{"compound": "strontium thiogallate", "space_group": "Fddd", "method": "revPBE+D3", "remark": "of the electrons alone, at long wavelengths", "refractive index": 2.32, "birefringence": 0.251}
{"compound": "Li2CdGeS4", "space_group": "Pmn21", "system": "on the r2SCAN structure", "experiment": "band gap 3.1 eV", "method": "G0W0 from r2SCAN", "calculated least direct gap [eV]": 4.13}
{"compound": "La3LuSe6", "space_group": "Pnnm", "experiment": "band gap 1.26 eV (powder, diffuse reflectance)", "method": "revPBE", "calculated band gap [eV]": 0.61}
{"compound": "Cs2Hg3S4", "space_group": "Ibam", "method": "LDA", "formation energy [eV per atom]": -0.65}